{"compound": "MgZnO2", "space_group": "R-3m", "system": "(10-10) surface, 5.2 Å film", "method": "PBEsol", "ionization energy [eV]": 4.08}
{"compound": "orthorhombic SnSe", "space_group": "Pnma, #62", "system": "isolated sheet, 2-layer", "observed": "SnSe (orthorhombic (GeS-type, Pnma)): ionisation energy 4.92 eV ((100) face, XPS secondary cut-off)", "method": "HSE06", "ionization energy [eV]": 4.69}
{"compound": "BiSb3Se4Te2", "system": "isolated sheet", "method": "PBEsol", "ionization energy [eV]": 5.62}
{"compound": "LuLaO3", "space_group": "P3m1, #156", "system": "(11-20) slab, 7.5 Å thick", "method": "SCAN", "ionization energy [eV]": 4.39}
{"compound": "tetragonal SiS2", "system": "(110) slab, 7.6 Å thick", "method": "PBEsol", "ionization energy [eV]": 6.70}
{"compound": "Ga4SeS3", "space_group": "Cm", "system": "sheet, 2 layers", "method": "PBEsol+D3", "remark": "doubtful", "ionization energy [eV]": 5.72}
{"compound": "SnGeO4", "space_group": "P21/c", "system": "(010) surface, 4.9 Å film", "method": "PBE", "ionization energy [eV]": 7.43}
{"compound": "ordered CdS0.5Se0.5", "space_group": "R3m, #160", "system": "(11-20) slab, 8.4 Å thick", "method": "HSE06@PBE", "ionization energy [eV]": 6.42}
{"compound": "vacancy-ordered double perovskite TiCs2Cl6", "system": "(111) slab, 5.9 Å thick", "method": "PBEsol", "ionization energy [eV]": 6.66}
{"compound": "ordered W0.5Mo0.5O3", "space_group": "Pm, #6", "system": "isolated sheet, 1-layer-thick film", "method": "SCAN", "remark": "doubtful", "ionization energy [eV]": 8.61}
{"compound": "BiSbSe2Te", "space_group": "R3m, #160", "system": "isolated sheet, 2-layer", "method": "HSE03", "remark": "doubtful: the run may have ended in a false, metastable or unconverged electronic or spin state", "ionization energy [eV]": 5.60}
{"compound": "antifluorite Mg2Ge", "space_group": "Fm-3m, #225", "system": "(311) slab, 17.3 Å thick", "method": "HSEsol", "ionization energy [eV]": 4.02}
{"compound": "YTeF", "space_group": "P4/nmm", "system": "(100) surface, 8.1 Å film", "method": "PBE0@PBE", "ionization energy [eV]": 5.66}
{"compound": "3R-CuLaO2", "system": "(11-20) slab, 9.6 Å thick", "method": "HSE06", "ionization energy [eV]": 4.50}
{"compound": "Zn4SSeTe2", "space_group": "P3m1, #156", "system": "(11-20) slab, 10.2 Å thick", "method": "PBEsol", "ionization energy [eV]": 5.30}
{"compound": "zinc-blende GaP", "system": "(110) slab, 5.8 Å thick", "observed": "ionisation energy 6.01 eV ((110) face)", "method": "PBE", "ionization energy [eV]": 5.41}
{"compound": "ordered Sn0.5Ge0.25Si0.25", "space_group": "R3m, #160", "system": "(11-20) slab, 8.7-Å-thick slab passivated with hydrogen", "method": "PBE", "ionization energy [eV]": 4.57}
{"compound": "CdGeN2", "space_group": "P3m1", "system": "(11-20) surface, 9.8 Å film", "method": "PBEsol", "ionization energy [eV]": 5.02}
{"compound": "B4 ZnO", "system": "(10-10) slab, 8.4 Å thick", "observed": "ionisation energy 7.82 eV ((10-10) face)", "method": "PBE+D3", "ionization energy [eV]": 5.92}
{"compound": "ReTaS4", "space_group": "Pm, #6", "system": "isolated sheet, 2-layer", "method": "LDA", "remark": "doubtful", "ionization energy [eV]": 5.29}
{"compound": "ordered Hf0.5Zr0.5S2", "space_group": "P2_1/m, #11", "system": "(010) slab, 5.6 Å thick", "method": "PBE", "ionization energy [eV]": 4.99}
{"compound": "wurtzite CdS", "system": "(10-10) slab, 10.9 Å thick", "observed": "CdS (P63mc): ionisation energy 7.21 eV", "method": "r2SCAN", "ionization energy [eV]": 6.21}
{"compound": "schiavinatoite (BNbO4)", "system": "(110) slab, 4.4 Å thick", "method": "PBE", "ionization energy [eV]": 7.83}
{"compound": "ordered Cd0.5Zn0.5Te", "space_group": "R3m, #160", "system": "(11-20) slab, 9.0 Å thick", "method": "revPBE", "ionization energy [eV]": 5.21}